Cd4S3Te (space group P3m1, No. 156) / MACE-MPA-0 (machine-learned potential) / formation energy per atom -0.57 eV per atom
HfZr3O8 (space group I-42m, No. 121) / DFT (PBE) / calculated minimum direct band gap 4.255 eV
CdHg2Se3 (space group P3m1, No. 156) / r2SCAN meta-GGA / atomic volume 29.4 Å³ per atom
CoNi3Si8 (space group Cmmm, No. 65), uniaxial [010] strain of +4.5% / DFT (PBEsol) / d_max from Co to its first coordination shell 2.305 Å / avg. transverse strain εT -1.610 %
TiIrCoAl (space group Pmmm, No. 47) / DFT (PBEsol) / magnetization M 0.21 μB per atom
zinc blende ScN (space group F-43m, No. 216) / GW (G0W0 from LDA) / calculated minimum direct band gap 3.583 eV [measured: ScN (rock-salt, Fm-3m): smallest direct gap = 2.1 eV]
Cd4S2SeTe (space group Cm, No. 8) / MS2 / me* 0.11 m0
MoN (space group P63/mmc), +1.6% biaxial strain in the (0001) plane / SevenNet-l3i5 (machine-learned potential) / atomic volume 10.4 Å³ per atom [measured: unstrained MoN (P63mc): volume = 10.01 Å³/atom (diffraction)]
PbHfO3 (space group P4mm, No. 99) / DFT (PBE) / formation energy per atom -2.58 eV per atom
Sn3Ge8Si3 (space group Cm, No. 8), uniaxial [001] strain of +1.5% / DFT (PBE) / lattice constant a 13.75 Å / lattice constant b 4.128 Å / length of lattice vector c 12.73 Å / crystal density 4.724 g/cm3 / mean nearest-neighbor separation 2.501 Å / min. Sn–1NN distance 2.594 Å
Hg2PCl (space group P3m1) / DFT (PBE) / electronic DOS in a window of about ±0.2 eV centered on the Fermi energy 0.161 states/eV per atom
Pt2NiCuAl5 (space group P3m1, No. 156), P = 1.5 GPa / DFT (PBE) / electronic DOS in a window of about ±0.2 eV centered on the Fermi energy 0.520 states/eV per atom
K2AgSbBr6 (space group Fm-3m, No. 225) / HSE06@PBE / calculated minimum direct band gap 2.716 eV
NbV2Si6 (space group C2/m) / PET-MAD-S 1.6 (machine-learned potential) / Hill shear modulus 139.4 GPa / VRH Young's modulus 327.0 GPa
normal spinel Zn2SnO4 (space group Fd-3m) / r2SCAN meta-GGA / atomic volume 11.5 Å³ per atom
RuTe2 (space group Pa-3, No. 205) / r2SCAN meta-GGA / atomic volume 22.3 Å³ per atom [measured: volume = 21.75 Å³/atom (diffraction)]
In5P3As2 (space group I-4m2) / GFN1-xTB (tight binding) / C44 23.83 GPa / Voigt-Reuss-Hill Poisson ratio ν_VRH 0.356 / empirically predicted hardness HV 2.956 GPa / vL (polycrystal) 4.188 km/s / shear sound speed (polycrystalline) 1.979 km/s / θD from elastic constants 220.6 K
MgScGaO4 (space group R3m), -1.5% biaxial strain in the (0001) plane / SevenNet-l3i5 (machine-learned potential) / E(ε) − E(0) 4.210 meV atom⁻¹ / average in-plane stress (tensile positive) -4.044 GPa
NaCl-type GaTe, P = 4 GPa / DFT (PBE) / electronic DOS in a window of about ±0.2 eV centered on the Fermi energy 0.355 states/eV per atom
MoRu2IrO8 (space group Cmm2, No. 35) / DFT-LDA / atomic volume 10.4 Å³ per atom
In2GaAlO6 (space group P-6m2), -0.5% biaxial strain in the (0001) plane / DFT (PBE) / E(ε) − E(0) 0.496 meV atom⁻¹ / average in-plane stress (tensile positive) -1.545 GPa
Ti2Nb3CrN6 (space group P3m1, No. 156), uniaxial [11-20] strain of +1% / DFT (PBEsol) / atomic volume 9.8 Å³ per atom
Li2ZrTeO6 (space group R3, No. 146) / SevenNet-0 (machine-learned potential) / atomic volume 11.2 Å³ per atom [measured: volume = 10.70 Å³/atom (diffraction)]
ZrPtS4, sheet, +2% uniaxial strain in its plane, at right angles to a shortest lattice vector, other dimensions held / DFT-LDA / ionization energy 6.20 eV
CoNi3 (space group P4/mmm) / PET-OMat-S (machine-learned potential) / wavenumber of the lowest-lying optical phonon at the Brillouin zone centre (negative if imaginary) 203.2 cm^-1
KCaCl3 (space group Pm-3m, No. 221) / DFT (PBE) / me* 0.46 m0
AuLi (space group Pm-3m, No. 221), in the unit cell of AuMg / DFT (PBEsol) / electronic DOS in a window of about ±0.2 eV centered on the Fermi energy 0.226 states/eV per atom / average Fermi velocity 11.12 10⁵ m/s
BaFe2ZrO6 (space group P4/mmm, No. 123) / r2SCAN meta-GGA / formation energy per atom -2.23 eV per atom
AgCl (space group P6_3mc, No. 186) / PET-OMat-S (machine-learned potential) (remark: without LO-TO splitting) / top zone-centre optical mode 190 cm^-1 [measured: AgCl (Fm-3m): highest zone-centre phonon = 105 cm⁻¹ (290 K, far-infrared reflection)]
NbCoNiSi2 (space group I-4m2, No. 119) / PET-OMat-S (machine-learned potential) / C44 90.55 GPa
LuTaO4 (space group P-4m2) / RPBE / harmonic average of the effective mass of holes over crystal directions 1.587 m0
wurtzite ZnSe (space group P63mc), -1.5% biaxial strain in the (0001) plane / PET-MAD-S 1.6 (machine-learned potential) / E(ε) − E(0) 4.073 meV atom⁻¹ / average in-plane stress (tensile positive) -1.958 GPa